* orthorhombic NiCoGeSi in Pmc2_1, (010)-oriented surface, 11.6 Å film: PBEsol density of states within about 0.2 eV of the Fermi level 0.367 states/eV per atom
* 3R-Nb2CS2: PBE+D3(BJ) lattice constant a 3.251 Å, lattice constant c 24.98 Å, density 5.707 g/cm³, mean distance to the nearest neighbour 2.327 Å, mean spacing of the layers 8.327 Å; vs experiment: a = 3.274, c = 25.465 Å (diffraction)
* rhombohedral PdRuSi4 in R-3m, (11-20)-oriented surface, 6.0 Å film: PBEsol density of states within about 0.2 eV of the Fermi level 0.429 states/eV per atom
* hexagonal MoHfN2 in P-6m2, (11-20)-oriented surface, 8.9 Å film: PBEsol density of states within about 0.2 eV of the Fermi level 0.617 states/eV per atom
* Re2Al in I4/mmm, Mn substituting for Re, 1 in 18: LDA (remark: doubtful: it includes the strain energy of another functional's geometry) substitution energy 0.21 eV
* orthorhombic Ga4In2La in Cmm2: PET-OMat-S (machine-learned potential) formation energy -0.29 eV/atom
* InSc2Y3N6, thin (010)-oriented layer, about 7 Å thick ({110} on the underlying tetragonal axes), with Ga for the outermost Y: HSE06 (remark: doubtful: the step to a band edge, which was taken from another method's bands, may not hold here) work function 5.29 eV
* corundum-type indium sesquioxide in R-3c, (0001)-oriented surface, 9.8 Å film: PBE+rVV10L (remark: doubtful: it includes the strain energy of another functional's geometry) surface energy 1.25 J/m2